r2SCAN+rVV10 run on Li2VS2 (P-3m1) finished: calculated band gap E_g = 2.09 eV
r2SCAN meta-GGA run on CuBS2 (Pmc21) finished: ρ = 4.07 g/cc, cohesion energy = 4.40 eV per atom
HSE06 hybrid DFT run on Li2Mg2W2O9 (No. 165) finished: calculated minimum direct energy gap = 5.26 eV
the study of a defect in HSE06 (with r2SCAN+rVV10's lattice and size correction) run on Zn3BeTe4 (No. 31), H_i defect finished: E_C − E_D (HSE06) = 1.71 eV, E_A − E_VBM of the defect (HSE06) = 0.90 eV, distance of the deepest charge transition level from the closer band edge, calculated with HSE06 = 0.90 eV, H⁺ interstitial formation energy at the valence band edge with respect to gas-phase H2 (HSE06 hybrid functional) = 1.37 eV
r2SCAN+rVV10 run on Ca4SbAs (I4mm) finished: net spin moment = 0.00 μB per atom
r2SCAN meta-GGA run on NaPd2Pt6Si6 (021) (No. 35) finished: surface formation energy = 1.14 J/m^2
r2SCAN meta-GGA run on Nb2AlC MAX phase (No. 194) finished: modulus of rigidity (G) = 120 GPa, Young's modulus (Y) = 296 GPa; vs expt.: shear modulus 117 GPa, Young's modulus 286 GPa (polycrystal, ultrasonic speeds of sound)
r2SCAN meta-GGA run on Li9In2N5 (No. 2) finished: net spin moment = 0.00 μB per atom
r2SCAN+rVV10, at 300 K with vibrations run on SiB6CP6 (No. 160) finished: equilibrium volume at room temperature (r2SCAN + phonons) = 11.56 Å³ per atom
r2SCAN meta-GGA run on Cs3Sc7Zr3S15 (Cm) finished: V/N = 24.4 Å³ per atom
r2SCAN+rVV10 run on LaSCl (R-3m), (0001) surface finished: surface formation energy = 0.10 J/m^2
r2SCAN meta-GGA run on theta-Al2O3 (C2/m) finished: K_0 = 205 GPa; vs expt.: Al2O3 (phase not stated): bulk modulus 255 GPa